First-principles data

[r²SCAN] trigonal FeCo (space group P-3m1): C13 = 101.0 GPa, C33 = 412.9 GPa, C44 = 103.8 GPa, maximum local spin moment = 3.034 μ_B, ν (Hill average) = 0.255, v_L (polycrystal) = 6.540 km/s [lab value: Fe0.5Co0.5 (alloy): ordered moment 2.9 μB (for Fe, neutron diffraction)]
[GGA-PBEsol] rhombohedral MgGe₂ (space group R-3m): C13 = 36.73 GPa, C33 = 87.30 GPa, C44 = 23.67 GPa, ν (Hill average) = 0.282, v_L (polycrystal) = 4.553 km/s, transverse elastic wave velocity in the polycrystal = 2.509 km/s
[HSE] tetragonal IrBa₂O₄ (space group I4/mmm), on the lattice of Sr2IrO4: C13 = 120.6 GPa, C33 = 386.6 GPa, C44 = 35.05 GPa, ν (Hill average) = 0.409, v_L (polycrystal) = 5.441 km/s, transverse elastic wave velocity in the polycrystal = 2.139 km/s
[GGA-PBEsol] tetragonal BiBa₂I (space group P4/mmm): C13 = 5.67 GPa, C33 = 81.01 GPa, C44 = 7.46 GPa, ν (Hill average) = 0.281, v_L (polycrystal) = 2.734 km/s, transverse elastic wave velocity in the polycrystal = 1.508 km/s
[r²SCAN] rhombohedral Al₂PAs (space group R-3m): C13 = 33.07 GPa, C33 = 169.1 GPa, C44 = 36.98 GPa, ν (Hill average) = 0.252, estimated Vickers hardness (empirical correlation) = 6.708 GPa, v_L (polycrystal) = 6.723 km/s
[GGA-PBEsol] tetragonal BiNiPd₆ (space group P4/mmm): C13 = 159.4 GPa, C33 = 188.9 GPa, C44 = 66.71 GPa, maximum local spin moment = 0.693 μ_B, magneto-crystalline anisotropy energy per atom (positive values indicate an easy axis) = -0.065 meV per atom, magnetocrystalline anisotropy energy per unit volume (positive values favor an easy axis) = -0.684 MJ/m³
[GGA-PBEsol] tetragonal CaBa₃Te₄ (space group P4/mmm): C13 = 9.85 GPa, C33 = 81.62 GPa, C44 = 11.79 GPa, ν (Hill average) = 0.265, v_L (polycrystal) = 3.401 km/s, transverse elastic wave velocity in the polycrystal = 1.923 km/s
[HSE] tetragonal AlCr (space group P4/nmm): C13 = 117.4 GPa, C33 = 227.8 GPa, C44 = 164.2 GPa, ν (Hill average) = 0.205, v_L (polycrystal) = 8.141 km/s, transverse elastic wave velocity in the polycrystal = 4.959 km/s
[SOGGA11] tetragonal PdSr₂H₄ (space group I4/mmm): C13 = 16.11 GPa, C33 = 60.69 GPa, C44 = 18.31 GPa, ν (Hill average) = 0.219, v_L (polycrystal) = 3.717 km/s, transverse elastic wave velocity in the polycrystal = 2.229 km/s
[HSE] tetragonal CdLiBN₂ (space group I-4m2): C13 = 69.72 GPa, C33 = 155.1 GPa, C44 = 12.05 GPa, ν (Hill average) = 0.380, v_L (polycrystal) = 5.585 km/s, transverse elastic wave velocity in the polycrystal = 2.460 km/s
[GGA-PBEsol] BaCo3Cu2 (space group P6/mmm): C13 = 73.39 GPa, C33 = 201.4 GPa, C44 = 50.56 GPa, maximum local spin moment = 1.468 μ_B, ν (Hill average) = 0.329, v_L (polycrystal) = 4.572 km/s
[GGA-PBEsol] rhombohedral MgCd₃Se₄ (space group R3m): C13 = 35.69 GPa, C33 = 79.28 GPa, C44 = 13.22 GPa, ν (Hill average) = 0.363, v_L (polycrystal) = 3.736 km/s, transverse elastic wave velocity in the polycrystal = 1.732 km/s
[GGA-PBEsol] trigonal Ga₃Fe₂ (space group P-3m1): C13 = 42.44 GPa, C33 = 308.6 GPa, C44 = 54.30 GPa, maximum local spin moment = 1.893 μ_B, magneto-crystalline anisotropy energy per atom (positive values indicate an easy axis) = 0.048 meV per atom, magnetocrystalline anisotropy energy per unit volume (positive values favor an easy axis) = 0.548 MJ/m³
[r²SCAN] CuAlSe2 (space group P42/m): C13 = 4.51 GPa, C33 = 53.82 GPa, C44 = 3.48 GPa, ν (Hill average) = 0.278, v_L (polycrystal) = 2.400 km/s, transverse elastic wave velocity in the polycrystal = 1.330 km/s
[GGA-PBEsol] MnIr4Ge6 (space group I-42m) (remark: not the ground state): C13 = 114.8 GPa, C33 = 272.1 GPa, C44 = 74.18 GPa, maximum local spin moment = 4.293 μ_B, ν (Hill average) = 0.318, v_L (polycrystal) = 4.854 km/s
[r²SCAN] rhombohedral TlLi₂AsI₆ (space group R-3): C13 = 6.73 GPa, C33 = 14.57 GPa, C44 = 6.21 GPa, ν (Hill average) = 0.252, v_L (polycrystal) = 2.200 km/s, transverse elastic wave velocity in the polycrystal = 1.266 km/s
[GGA-PBEsol] tetragonal AlCuNi₂ (space group P4/mmm): C13 = 163.9 GPa, C33 = 240.9 GPa, C44 = 142.7 GPa, ν (Hill average) = 0.292, v_L (polycrystal) = 6.340 km/s, transverse elastic wave velocity in the polycrystal = 3.437 km/s
[GGA-PBEsol] rhombohedral Ti₂SnSrO₆ (space group R3): C13 = 53.26 GPa, C33 = 69.82 GPa, C44 = 38.79 GPa, ν (Hill average) = 0.295, v_L (polycrystal) = 5.331 km/s, transverse elastic wave velocity in the polycrystal = 2.875 km/s
[GGA-PBEsol] tetragonal MgYAsO (space group P4/nmm): C13 = 41.80 GPa, C33 = 111.1 GPa, C44 = 20.98 GPa, ν (Hill average) = 0.289, v_L (polycrystal) = 5.111 km/s, transverse elastic wave velocity in the polycrystal = 2.783 km/s
[GGA-PBEsol] α-CW₂ (space group P-3m1): C13 = 263.9 GPa, C33 = 558.8 GPa, C44 = 177.5 GPa, ν (Hill average) = 0.285, v_L (polycrystal) = 5.726 km/s, transverse elastic wave velocity in the polycrystal = 3.142 km/s [lab value: CW2 (P-31m): Poisson's ratio 0.286 (polycrystal)]